Calculated properties

Crystal; Symmetry; Case; experiment; Theory; Remark; Conduction-band effective mass [mₑ]
ferroelectric caesium dihydrogen arsenate; -; -; -; r2SCAN; -; 0.51
BSe; Fmm2; sheet, 4 layers; -; revTPSS; doubtful; 0.30
GaAl3AsP2Bi; Cm; -; -; HISS; -; 0.24
GaAl3N3P; Pm; -; -; r2SCAN; -; 0.24
SnRbTe2S; P-1; -; -; optB88-vdW; -; 0.47
PtFeHf2Sb2; I-42d; -; -; HSE06; doubtful; 1.29
Zr3S2Se4; C2/m; -; -; rVV10; doubtful; 0.49
Tl2ReBr6; C2/m; sheet, 1 layer; -; HSEsol; not the ground state; 0.80
MoW2S4Te2; Cm; sheet, 1-layer slab; -; SG4; doubtful; 0.63
FrCrSe2; R3m; -; -; r2SCAN; -; 0.43
zinc-blende CdSe; F-43m; -; CdSe (F-43m): electron mass 0.119 m_e (film, doped, 10.5 nm, 4.2 K, cyclotron resonance); GLLB-SC; -; 0.09
Al3GaC3; Pm; -; -; PBEsol; doubtful: it relaxed to a cell whose proportions differ from the given one's by over 8%; 0.32
Na3AsS4; Pmn21; -; -; PBEsol; -; 0.59
ZrTl2Br6; R-3; -; -; LDA; -; 1.42
Mo2SeTe3; P2/m; sheet, 1-layer slab; -; rVV10; -; 0.66
Pd2GeO6; C2/m; sheet, 2 layers; -; HSEsol; -; 1.05
Nb3TaN4O4; Cm; -; -; mBJ; -; 1.56
potassium iododichloride (KICl2); P63/mmc; -; -; r2SCAN; -; 0.89
ZnCa4O5; I4; -; -; LDA; -; 0.40
AsSe2; C2/m; -; -; optB88-vdW; doubtful; 0.31
Ca6Li2NaN3Se3; C2/m; -; -; AK13; -; 0.61
GaAlTeSe4; I-4; -; -; sX-LDA; doubtful; 0.25
Mg6SiCTe2; Fm-3m; -; -; PBEsol; -; 0.31
ZnAlNO; Pca21; -; -; mBEEF; -; 0.31